{"formula": "CsK5Bi2", "sg": "P3m1", "xc": "DFT (PBEsol)", "remark": "without LO-TO splitting", "highest-frequency Γ mode without LO–TO splitting [cm^-1]": 119}
{"formula": "Cd4ZnSTe4", "sg": "R3m", "case": "-1.5% biaxial strain in the (11-20) plane, other dimensions held", "xc": "PET-MAD-S 1.6 (machine-learned potential)", "remark": "without LO-TO splitting", "highest-frequency Γ mode without LO–TO splitting [cm^-1]": 278}
{"formula": "mercuric fluoride", "sg": "Fm-3m", "xc": "DFT (PBEsol)", "remark": "without LO-TO splitting", "highest-frequency Γ mode without LO–TO splitting [cm^-1]": 231}
{"formula": "InGaN2", "sg": "Cm", "xc": "r2SCAN meta-GGA", "remark": "without LO-TO splitting", "highest-frequency Γ mode without LO–TO splitting [cm^-1]": 653}
{"formula": "rock salt gallium telluride", "case": "+2.25% biaxial strain in the (001) plane, other dimensions held", "xc": "HSE06 hybrid DFT", "remark": "without LO-TO splitting", "highest-frequency Γ mode without LO–TO splitting [cm^-1]": 87, "experiment": "unstrained GaTe (monoclinic layered, C2/m): highest zone-centre phonon 280 cm⁻¹ (300 K, Raman spectroscopy)"}
{"formula": "VSi5C6", "sg": "P3m1", "xc": "r2SCAN meta-GGA", "remark": "without LO-TO splitting", "highest-frequency Γ mode without LO–TO splitting [cm^-1]": 916}
{"formula": "Sc3P2Se", "sg": "Immm", "xc": "MACE-MPA-0 (machine-learned potential)", "remark": "without LO-TO splitting", "highest-frequency Γ mode without LO–TO splitting [cm^-1]": 312}
{"formula": "Li2PbGeS4", "sg": "I-42m", "xc": "DFT (PBEsol)", "remark": "without LO-TO splitting", "highest-frequency Γ mode without LO–TO splitting [cm^-1]": 392}
{"formula": "PbZn3Se2Te2", "sg": "Cm", "xc": "PET-OMat-S (machine-learned potential)", "remark": "without LO-TO splitting", "highest-frequency Γ mode without LO–TO splitting [cm^-1]": 186}
{"formula": "Ti2AlSiGe", "sg": "Imm2", "case": "on the lattice of Hf2AlSiGe", "xc": "HSE06 hybrid DFT", "remark": "without LO-TO splitting", "highest-frequency Γ mode without LO–TO splitting [cm^-1]": 403}
{"formula": "SrFe2Sb2", "sg": "P-3m1", "xc": "HSE12s", "remark": "doubtful: it relaxed to a cell whose proportions differ from the given one's by over 8%; without LO-TO splitting", "highest-frequency Γ mode without LO–TO splitting [cm^-1]": 217}
{"formula": "ZnN6", "sg": "P2_1/c", "xc": "PET-OMAD-S+D3(BJ) (machine-learned potential)", "remark": "without LO-TO splitting", "highest-frequency Γ mode without LO–TO splitting [cm^-1]": 2281}
{"formula": "InAlGe2", "sg": "P4/mmm", "xc": "r2SCAN meta-GGA", "remark": "without LO-TO splitting", "highest-frequency Γ mode without LO–TO splitting [cm^-1]": 206}
{"formula": "RuSi2", "sg": "I4/mcm", "xc": "HSEsol", "remark": "without LO-TO splitting", "highest-frequency Γ mode without LO–TO splitting [cm^-1]": 442}
{"formula": "Al4NPAs2", "sg": "P-42m", "case": "+2% biaxial strain in the (001) plane", "xc": "r2SCAN meta-GGA", "remark": "without LO-TO splitting", "highest-frequency Γ mode without LO–TO splitting [cm^-1]": 485}
{"formula": "ScSbSe3", "sg": "P2_1/m", "case": "+1% uniaxial strain along [100]", "xc": "rVV10", "remark": "without LO-TO splitting", "highest-frequency Γ mode without LO–TO splitting [cm^-1]": 246}
{"formula": "BaSrAuAs", "sg": "F-43m", "xc": "DFT (PBEsol)", "remark": "without LO-TO splitting", "highest-frequency Γ mode without LO–TO splitting [cm^-1]": 114}
{"formula": "YScAu2O6", "sg": "P2/m", "xc": "DFT (PBEsol)", "remark": "without LO-TO splitting", "highest-frequency Γ mode without LO–TO splitting [cm^-1]": 760}
{"formula": "Ag2HfSe3", "sg": "Imm2", "xc": "r2SCAN meta-GGA", "remark": "without LO-TO splitting", "highest-frequency Γ mode without LO–TO splitting [cm^-1]": 254}
{"formula": "In2GaAl3P6", "sg": "P-4m2", "xc": "DFT (PBEsol)", "remark": "without LO-TO splitting", "highest-frequency Γ mode without LO–TO splitting [cm^-1]": 446}
{"formula": "PtAg2CuAl4", "sg": "P3m1", "xc": "DFT (PBEsol)", "remark": "without LO-TO splitting", "highest-frequency Γ mode without LO–TO splitting [cm^-1]": 350}
{"formula": "MgP2O6", "sg": "P-31m", "xc": "r2SCAN+D3(BJ)-ATM", "remark": "without LO-TO splitting", "highest-frequency Γ mode without LO–TO splitting [cm^-1]": 912}
{"formula": "TiNb2Mo3", "sg": "Cmm2", "case": "+3.6% biaxial strain in the (100) plane, other dimensions held", "xc": "MACE-MPA-0 (machine-learned potential)", "remark": "without LO-TO splitting", "highest-frequency Γ mode without LO–TO splitting [cm^-1]": 187}
{"formula": "Ir4NiSi2", "sg": "R-3m", "xc": "r2SCAN meta-GGA", "remark": "without LO-TO splitting", "highest-frequency Γ mode without LO–TO splitting [cm^-1]": 363}
{"formula": "SnGeSi6", "sg": "P-42m", "xc": "DFT (PBEsol)", "remark": "without LO-TO splitting", "highest-frequency Γ mode without LO–TO splitting [cm^-1]": 465}
{"formula": "TiTaNbAl", "sg": "F-43m", "xc": "SOGGA", "remark": "without LO-TO splitting", "highest-frequency Γ mode without LO–TO splitting [cm^-1]": 315}
{"formula": "In2Ga2As3Sb", "sg": "P3m1", "case": "-1.6% uniaxial strain along [1-100]", "xc": "r2SCAN meta-GGA", "remark": "without LO-TO splitting", "highest-frequency Γ mode without LO–TO splitting [cm^-1]": 251}
{"formula": "AgCd2AlTe4", "sg": "I-42m", "case": "-1.5% biaxial strain in the (001) plane", "xc": "DFT (PBEsol)", "remark": "without LO-TO splitting", "highest-frequency Γ mode without LO–TO splitting [cm^-1]": 298}
{"formula": "ZrTi3Si4", "sg": "Cm", "case": "+2% uniaxial strain along [100]", "xc": "MACE-MPA-0 (machine-learned potential)", "remark": "without LO-TO splitting", "highest-frequency Γ mode without LO–TO splitting [cm^-1]": 417}
{"formula": "Pb2HgS2Se", "sg": "P-3m1", "xc": "DFT (PBEsol)", "remark": "without LO-TO splitting", "highest-frequency Γ mode without LO–TO splitting [cm^-1]": 221}
{"formula": "GeTe", "sg": "P3m1", "xc": "DFT-LDA", "remark": "without LO-TO splitting", "highest-frequency Γ mode without LO–TO splitting [cm^-1]": 202, "experiment": "GeTe (rhombohedral, R3m): highest zone-centre phonon 123 cm⁻¹ (A1 mode, Raman)"}
{"formula": "CuCo2Al3", "sg": "P4/mmm", "case": "on the lattice of AgCo2Al3", "xc": "PET-OMat-S (machine-learned potential)", "remark": "without LO-TO splitting", "highest-frequency Γ mode without LO–TO splitting [cm^-1]": 313}